DFT results

We ran PBE+D3(BJ) on Bi incorporated on the Hf sublattice (Bi_Hf) (site 2 of 2) in Hf4TiSe10 (space group C2/m) (12.5% Bi) and found that its cell length a is 32.25 Å, its lattice constant b is 3.718 Å, its lattice parameter c is 5.965 Å, its average distance from the impurity site to the 6 nearest atoms is 2.854 Å and its ΔV_atom/V_atom is 1.629 %. We ran PBEsol on wurtzite InP (space group P63mc) and found that its cell length a is 4.146 Å and its lattice parameter c is 6.803 Å. Experimentally, InP (P63mc) has a = 4.142, c = 6.801 Å (nanostructure, X-ray diffraction). We ran r2SCAN on O incorporated on the B sublattice (O_B) in Nb3B2 (space group P4/mbm) (1 in 12) and found that its cell length a is 6.213 Å, its lattice parameter c is 3.299 Å, its average nearest-neighbor distance at the doped site is 2.148 Å and its ΔV_atom/V_atom is 0.474 %. We ran PBE+D3(BJ) on In2Ga2SSe3 (space group P3m1) and found that its cell length a is 3.852 Å and its lattice parameter c is 16.17 Å. We ran PBE+D3(BJ) on C incorporated on the N sublattice (C_N) in Zn2NCl (space group P3m1) (under +2% of biaxial strain in the (0001) plane (on the ordered crystal's own axes), 25% C) and found that its cell length a is 3.513 Å, its lattice parameter c is 6.484 Å, its average distance from the impurity site to the 4 nearest atoms is 2.011 Å and its ΔV_atom/V_atom is 1.288 %. We ran PBE on a substitutional Pb dopant (Pb_Sn) (11-fold site) in Sn (space group Cmce) (3.12% Pb) and found that its cell length a is 10.62 Å, its lattice constant b is 6.507 Å, its lattice parameter c is 6.493 Å, its average distance from the impurity site to the 11 nearest atoms is 3.407 Å and its ΔV_atom/V_atom is 0.189 %. We ran PBEsol on WMo2Ge4Si2 (space group C2/m) and found that its cell length a is 12.69 Å, its lattice constant b is 3.268 Å, its lattice parameter c is 8.060 Å, its volumetric mass density is 9.289 g/cm3, its average nearest-neighbour interatomic distance is 2.621 Å and its cell angle beta (conventional cell) is 129.4 °. We ran PBEsol on Ti2WSi6 (space group C222) and found that its cell length a is 4.676 Å, its lattice constant b is 8.093 Å, its lattice parameter c is 6.482 Å, its volumetric mass density is 6.065 g/cm3, its average nearest-neighbour interatomic distance is 2.533 Å and its minimum nearest-neighbour distance is 2.520 Å. When In4Te3 (space group R-3m) is calculated with r2SCAN, the cell length a is 4.359 Å and the lattice parameter c is 39.18 Å. When B19 MoIr (space group Pmma) is calculated with PBE, the cell length a is 4.456 Å, the lattice constant b is 2.774 Å, the lattice parameter c is 4.847 Å, the volumetric mass density is 15.97 g/cm3, the average nearest-neighbour interatomic distance is 2.729 Å and the minimum nearest-neighbour distance is 2.729 Å. As measured, MoIr (Pmma) has a = 4.429, b = 2.752, c = 4.804 Å (diffraction, on the paper's own axes). When BiSbSeTe2 (space group Pm) is calculated with r²SCAN+D3(BJ), the cell length a is 7.366 Å, the lattice constant b is 4.259 Å, the lattice parameter c is 10.49 Å, the volumetric mass density is 6.880 g/cm3, the average nearest-neighbour interatomic distance is 2.922 Å and the cell angle beta (conventional cell) is 102.7 °. When I incorporated on the Te sublattice (I_Te) (site 3 of 6) in a sheet of BiSb3Te6 (1 in 18) is calculated with PBEsol, the cell length a is 4.240 Å, the lattice constant b is 23.73 Å, the vertical distance between the top and bottom atoms is 3.907 Å, the average nearest-neighbor distance at the doped site is 3.269 Å and the relative change in area per atom is -0.662 %. When Hg substituting for In (site 1 of 3) in InGaSb2 (space group P1) (1 in 6) is calculated with PBEsol, the cell length a is 4.434 Å, the lattice constant b is 7.745 Å, the lattice parameter c is 11.83 Å, the average distance from the impurity site to the 4 nearest atoms is 2.760 Å and the ΔV_atom/V_atom is -0.562 %. We ran r2SCAN on ZrSiO4 (space group I41/amd) and found that its cell length a is 6.623 Å, its lattice parameter c is 5.996 Å, its volumetric mass density is 4.629 g/cm3, its average nearest-neighbour interatomic distance is 1.710 Å and its minimum nearest-neighbour distance is 1.625 Å. Experiment gives it a = 6.59, c = 5.99 Å (zircon) and a density of 4.7 g/cm³ (zircon, 298 K). We ran PBE on Fe5Co (space group Cmmm) and found that its cell length a is 2.833 Å, its lattice constant b is 4.019 Å, its lattice parameter c is 12.06 Å, its volumetric mass density is 8.176 g/cm3, its average nearest-neighbour interatomic distance is 2.456 Å and its minimum nearest-neighbour distance is 2.452 Å. We ran PBE on A-La2O3 and found that its cell length a is 3.944 Å, its lattice parameter c is 6.192 Å, its volumetric mass density is 6.487 g/cm3, its average nearest-neighbour interatomic distance is 2.446 Å and its minimum nearest-neighbour distance is 2.372 Å. Measurements on it find a = 3.945, c = 6.151 Å (hexagonal) and a density of 6500 kg/m³. When As substituting for Se in CdSe (space group Cmc21) (under -0.8% of biaxial strain in the (11-20) plane, 6.25% As) is calculated with PBEsol, the cell length a is 4.328 Å, the lattice constant b is 7.402 Å, the lattice parameter c is 6.975 Å, the average distance from the impurity site to the 4 nearest atoms is 2.566 Å and the ΔV_atom/V_atom is -0.142 %. We ran r²SCAN+D3(BJ) on Cl incorporated on the Se sublattice (Cl_Se) (site 1 of 3) in nevskite (BiSe) (space group P-3m1) (1 in 18) and found that its cell length a is 4.241 Å, its lattice parameter c is 23.20 Å, its average distance from the impurity site to the 3 nearest atoms is 2.973 Å and its ΔV_atom/V_atom is 0.533 %. When FeGa3 (space group P42/mnm) is calculated with PBEsol, the cell length a is 6.202 Å and the lattice parameter c is 6.480 Å. Experimentally, it has a = 6.266, c = 6.559 Å (Guinier X-ray powder diffraction). When Hg2ZnSeTe2 (space group I-4m2) is calculated with PBE, the cell length a is 4.500 Å and the lattice parameter c is 19.15 Å. We ran rev-vdW-DF2 on As incorporated on the Se sublattice (As_Se) in PbSe (space group Cmcm) (1 in 12) and found that its cell length a is 4.259 Å, its lattice constant b is 12.01 Å, its lattice parameter c is 4.458 Å, its average distance from the impurity site to the 5 nearest atoms is 3.003 Å and its ΔV_atom/V_atom is -0.757 %. When Sn2GeSi (space group Fmm2) is calculated with PBEsol, the cell length a is 5.275 Å, the lattice constant b is 11.22 Å, the lattice parameter c is 5.946 Å, the volumetric mass density is 6.380 g/cm3, the average nearest-neighbour interatomic distance is 2.610 Å and the minimum nearest-neighbour distance is 2.486 Å. When Sn incorporated on the Ti sublattice (Sn_Ti) (site 2 of 2) in Zr3Ti4N7 (space group Immm) (25% Sn) is calculated with PBE, the cell length a is 3.169 Å, the lattice constant b is 4.475 Å, the lattice parameter c is 22.68 Å, the average distance from the impurity site to the 6 nearest atoms is 2.347 Å and the ΔV_atom/V_atom is 6.717 %. When Ge substituting for In (next to 2 As and 2 P) in In3PAs2 (space group Imm2) (16.7% Ge) is calculated with r2SCAN, the cell length a is 4.291 Å, the lattice constant b is 12.74 Å, the lattice parameter c is 5.954 Å, the average distance from the impurity site to the 4 nearest atoms is 2.490 Å and the ΔV_atom/V_atom is -1.448 %. We ran PBE+D3(BJ) on Cl substituting for S (site 1 of 2) in Ga2Al2Se3S (space group P3m1) (12.5% Cl) and found that its cell length a is 3.712 Å, its lattice parameter c is 31.92 Å, its average distance from the impurity site to the 3 nearest atoms is 2.627 Å and its ΔV_atom/V_atom is 0.312 %. We ran PBEsol on N incorporated on the C sublattice (N_C) (site 6 of 6) in TiSiC2 (space group P3m1) (1 in 24) and found that its cell length a is 3.173 Å, its lattice parameter c is 15.85 Å, its average distance from the impurity site to the 4 nearest atoms is 1.947 Å and its ΔV_atom/V_atom is -0.453 %. When PtS2 (space group P-3m1) is calculated with PBE+D3(BJ), the cell length a is 3.583 Å, the lattice parameter c is 4.654 Å, the volumetric mass density is 8.318 g/cm3, the average nearest-neighbour interatomic distance is 2.396 Å and the mean layer spacing is 4.654 Å. Experimentally, it has a = 3.543, c = 5.039 Å (Cd(OH)2 type, 293 K, X-ray powder diffraction) and a density of 7.66 g/cm³ (hexagonal, powder). We ran PBEsol on O substituting for N (site 1 of 2) in beta-Si3N4 (space group P63/m) (6.25% O) and found that its cell length a is 7.650 Å, its lattice parameter c is 2.924 Å, its average distance from the impurity site to the 3 nearest atoms is 1.813 Å and its ΔV_atom/V_atom is 0.960 %. We ran r2SCAN on Sn3GeO8 (space group C2/m) and found that its cell length a is 9.291 Å, its lattice constant b is 6.246 Å and its lattice parameter c is 4.694 Å. We ran PBE+D3(BJ) on Bi substituting for V in WVS4 (space group P-6m2) (1 in 4) and found that its cell length a is 3.227 Å, its lattice parameter c is 11.90 Å, its average distance from the impurity site to the 6 nearest atoms is 2.621 Å and its ΔV_atom/V_atom is 5.743 %. When N incorporated on the C sublattice (N_C) in Si7C (space group P-1) (1 in 4) is calculated with r2SCAN, the cell length a is 3.729 Å, the lattice constant b is 6.322 Å, the lattice parameter c is 12.04 Å, the average distance from the impurity site to the 4 nearest atoms is 2.136 Å and the ΔV_atom/V_atom is 0.769 %. We ran PBEsol on La substituting for Ti in half-Heusler TiPtSn (space group F-43m) (1 in 8) and found that its cell length a is 6.237 Å, its average distance from the impurity site to the 4 nearest atoms is 2.822 Å and its ΔV_atom/V_atom is 4.093 %.